Calculated properties

* AgAlS2 [P-4m2], at 1 GPa: PBEsol calculated Eg^dir 1.476 eV; vs observed: AgAlS2 (I-42d) at ambient pressure: band gap = 3.19 eV (single crystal, 300 K, thermoreflectance)
* AgRhGeS4 [Imma], on the lattice of AgRhSnS4: GW (G0W0 from r²SCAN) calculated Eg^dir 1.331 eV
* chalcopyrite MgSnAs2 [I-42d]: HISS calculated Eg^dir 1.686 eV
* Ga₅Al₃P₅As₃ [P3m1]: DD-PBE0 calculated Eg^dir 1.733 eV
* Pb₃Sn₃SeS₅ [Cm], biaxially strained by +0.75% in the (100) plane: HSE06 calculated Eg^dir 1.325 eV, strain-induced change in total energy 0.510 meV per atom, mean biaxial stress (tension positive) 0.380 GPa
* CsLiSe [P4/nmm]: HSE06 calculated Eg^dir 3.366 eV
* monoclinic InSe, applied [010]–[100] shear of +1.12%: HSE06+D3(BJ) calculated Eg^dir 1.719 eV, strain-induced change in total energy 0.189 meV per atom, stress in shear 0.305 GPa; vs observed: unstrained InSe (hexagonal layered): smallest direct gap = 1.4 eV
* tetradymite-type Bi₂Te₂Se [R3̄m], applied [112̄0]–[11̄00] shear of +3.6%: HSE06+D3(BJ) calculated Eg^dir 0.301 eV, strain-induced change in total energy 4.309 meV per atom, stress in shear 1.250 GPa; vs observed: unstrained Bi2Te2Se (R-3m): band gap = 0.3 eV